Task: estimate the PET-MAD-S 1.6+D3(BJ) (machine-learned potential) result for InTe [P-6m2].
Answer: volume per atom 35.2 Å³ per atom
Experiment gives InTe (Fm-3m) a volume of 29.22 Å³/atom (diffraction).

Task: estimate the SevenNet-0 (machine-learned potential) result for Al1 As2 Ga1 In2 P2 [Pm, #6] (under biaxial strain of +3.6% in the (010) plane).
Answer: total energy per atom referenced to zero strain 20.84 meV atom⁻¹ and mean biaxial stress (tension positive) 3.628 GPa

Task: estimate the SevenNet-0 (machine-learned potential) result for O6 Pb2 Sn1 Zr1 [Pmm2, #25] (under uniaxial strain of +1.5% in the [100] direction, other dimensions fixed).
Answer: total energy per atom referenced to zero strain 2.316 meV atom⁻¹ and applied uniaxial stress (σ > 0 for tension) 3.295 GPa

Task: estimate the r2SCAN meta-GGA result for alpha-Ga2O3 [R-3c, #167] (under biaxial strain of -2.4% in the (0001) plane).
Answer: volume per atom 9.4 Å³ per atom
Measurements on unstrained Ga2O3 (C2/m) find a volume of 10.44 Å³/atom (273 K, diffraction).

Task: estimate the DFT (PBE) result for monoclinic AlNbO4 [C2/m] (-1.5% biaxial strain in the (001) plane) (remark: without LO-TO splitting).
Answer: highest phonon wavenumber at q = 0 (without LO–TO splitting) 906 1/cm

Task: estimate the PET-OMAD-S (machine-learned potential) result for Co1 Ni1 Si4 [R-3m, #166] (under biaxial strain of -0.8% in the (11-20) plane).
Answer: volume per atom 12.6 Å³ per atom

Task: estimate the DFT (PBE) result for Cr3 Mo3 Si2 [R32, #155].
Answer: theoretical band gap 0.00 eV

Task: estimate the GLLB-SC result for α-BeCl2 [Ibam, #72].
Answer: average electron effective mass 0.67 m₀

Q: What does r2SCAN+rVV10 give for S1 Se3 Sn2 [C2/m, #12] (under biaxial strain of +2% in the (100) plane)?
A: The average electron effective mass is 0.28 m₀.

Task: estimate the MACE-MPA-0 (machine-learned potential) result for Mo1 N2 W1 [Pmm2, #25] (ε_[001] = -1.5%, uniaxial).
Answer: volume per atom 9.8 Å³ per atom

Task: estimate the r2SCAN meta-GGA result for Cu1 O1 [P42/mmc, #131].
Answer: volume per atom 10.8 Å³ per atom
In the lab, Cu1 O1 (C2/c) shows a volume of 10.13 Å³/atom (diffraction).

Q: What does HSE06 hybrid DFT give for KTcO4 [I41/a] (at 3 GPa)?
A: The theoretical band gap is 4.67 eV.

Task: estimate the EAM (force field) result for Mo4 Ta1 Ti1 W2 [R-3m, #166].
Answer: lowest zone-center optical phonon frequency (negative if imaginary) 109.8 1/cm

Task: estimate the DFT (PBE) result for Ge1 Mg1 N2 [R3m, #160] (under biaxial strain of -2% in the (0001) plane).
Answer: total energy per atom referenced to zero strain 10.16 meV atom⁻¹ and mean biaxial stress (tension positive) -6.770 GPa

Q: What does DFT-LDA give for Hf1 Ni2 Sn2 Zr1 [R3m, #160] (under uniaxial strain of +2% in the [0001] direction, other dimensions fixed)?
A: The average distance from each atom to its closest neighbor is 2.601 angstrom, the shortest Ni–X distance (X in the first shell) is 2.598 angstrom and the distance from nickel to the furthest atom in its first coordination sphere is 2.656 angstrom.

Q: What does r2SCAN meta-GGA give for Cl6 Ge1 Mn1 [R3, #146]?
A: The maximum site-projected spin moment is 4.488 μ_B.

Q: What does AM05 give for RhCoCuNi [Cm]?
A: The DOS near E_F (about ±0.4 eV) is 1.336 states/eV per atom, the spin polarisation of the electronic states near the Fermi level is -46.78 % and the maximum site-projected spin moment is 1.851 μ_B.

Q: What does PET-OMat-S+D3(BJ) (machine-learned potential) give for Ge1 N4 Si1 Sn1 [Cm, #8] (remark: without LO-TO splitting)?
A: The highest phonon wavenumber at q = 0 (without LO–TO splitting) is 814 1/cm.

Task: estimate the PBE+D3 result for C1 O4 Sn1 [I-4, #82] (remark: doubtful).
Answer: m_h* (harmonic average over directions) 3.280 m₀

Task: estimate the PBE+D3(BJ) result for Mo2 S3 Se1 [P3m1, #156] (ε_[1-100] = +1.5%, uniaxial).
Answer: volume per atom 18.0 Å³ per atom

Q: What does PBE0@PBE give for F3 Li1 Zn1 [Cmcm, #63] (under an applied pressure of 4 GPa)?
A: The theoretical minimum direct band gap is 8.035 eV.

Q: What does GFN1-xTB (tight binding) give for Ge1 Si1 Sn2 [P-4m2, #115] (ε_[110] = -1%, uniaxial)?
A: The volume per atom is 27.9 Å³ per atom.

Task: estimate the PET-OMAD-S (machine-learned potential) result for Cd6 S1 Se2 Te3 [C2, #5].
Answer: enthalpy of formation -0.35 eV atom⁻¹

Q: What does PBE+U give for F6 Hg3 Mn1 O1 [P63mc, #186]?
A: The enthalpy of formation is -1.81 eV atom⁻¹.

Q: What does MACE-MPA-0 (machine-learned potential) give for In1 N1 O4 [P3121, #152]?
A: The volume per atom is 10.6 Å³ per atom.

Q: What does DFT (PBE) give for rutile SnO2 (under biaxial strain of +1% in the (001) plane)?
A: The total energy per atom referenced to zero strain is 1.775 meV atom⁻¹ and the mean biaxial stress (tension positive) is 2.515 GPa.

Q: What does DFT-LDA give for wurtzite ZnS (under uniaxial strain of +3% in the [1-100] direction, other dimensions fixed)?
A: The theoretical minimum direct band gap is 1.655 eV.
Experimentally, unstrained ZnS (2H, P63mc) has a band gap of 3.91 eV (2 K, gap at Gamma).

Task: estimate the DFT-LDA result for N2 Rb1 [I4/mmm, #139] (under biaxial strain of +0.75% in the (100) plane).
Answer: DOS near E_F (about ±0.2 eV) 0.556 states/eV per atom, average Fermi velocity 3.898 10⁵ m/s, total energy per atom referenced to zero strain 0.468 meV atom⁻¹ and mean biaxial stress (tension positive) 0.413 GPa

Q: What does MACE-MPA-0 (machine-learned potential) give for Ag1 Al1 Co1 Ti1 [P4mm, #99] (under biaxial strain of -2.4% in the (001) plane) (remark: without LO-TO splitting)?
A: The highest phonon wavenumber at q = 0 (without LO–TO splitting) is 292 1/cm.

Task: estimate the MACE-MPA-0 (machine-learned potential) result for Hf3 O8 Zr1 [P4/mmm, #123].
Answer: volume per atom 11.0 Å³ per atom

Task: estimate the LDA (VWN) result for 2H-MoTe2 (under biaxial strain of +2% in the (0001) plane).
Answer: theoretical band gap 0.61 eV
As measured, unstrained MoTe2 (2H, P63/mmc) has a band gap of 1.0 eV (indirect, bulk).

Q: What does GW (G₀W₀@PBE) give for GaAlBN3 [P3m1] (at 6 GPa)?
A: The theoretical minimum direct band gap is 4.804 eV.